Crystal	Symmetry	System	lab value	Method	Remark	Atomic volume [Å³ per atom]
WTiO4	Cmmm	+0.75% biaxial strain in the (001) plane	-	DFT-PBE	-	11.2
rhombohedral ordered InP₀.₂₅As₀.₇₅	R3m	-	-	PET-OMAD-S (machine-learned potential)	-	27.5
cubic Ti₅SiN₈	F-43m	-	-	DFT-r2SCAN	-	10.4
tetragonal PdSe (palladium selenide)	P4₂/m	ε_biax = +1.5% in the (001) plane	unstrained PdSe (P42/mbc): volume = 19.50 Å³/atom (153 K, diffraction)	DFT-PBE	-	20.8
hexagonal LiI (lithium iodide)	P6₃/mmc	-	LiI (Fm-3m): volume = 27.00 Å³/atom (diffraction)	PET-OMAD-S (machine-learned potential)	-	25.5
monoclinic Zr₄GeBi₇	Pm	-	-	DFT-r2SCAN	-	25.8
W3ReFe8	P3m1	-	-	SevenNet-0 (machine-learned potential)	-	12.0
Sr2RuTaO6	P4/mmm	-0.8% biaxial strain in the (001) plane	-	SevenNet-0 (machine-learned potential)	-	13.0
tetragonal CrMoO₆ (chromium molybdenum oxide)	P4/mmm	at p = 7.5 GPa	-	DFT-r2SCAN	-	12.3
MgCdPb2O4	P4mm	at 6 GPa	-	DFT (LDA)	doubtful: the cell isn't fully relaxed	14.5
ZrTi3O8	P-4m2	-2.4% biaxial strain in the (110) plane	-	DFT-PBE	-	12.1
HfZrSe4	I-4m2	at 1.5 GPa	-	MACE-MPA-0 (machine-learned potential)	-	26.0
HfZr2N3	C2/m	C2/m order	-	SevenNet-l3i5 (machine-learned potential)	-	12.1
CaF2-type CoSi₂	-	at p = 3 GPa	CoSi2 (Fm-3m) at ambient pressure: volume = 12.87 Å³/atom (diffraction)	DFT-PBE	-	12.6
wurtzite Si₀.₅Ge₀.₅	-	ε_biax = +3.6% in the (0001) plane	-	MS2	-	22.7
anti-NiAs-type NbN	-	-	volume = 10.55 Å³/atom (diffraction)	SCAN	-	10.6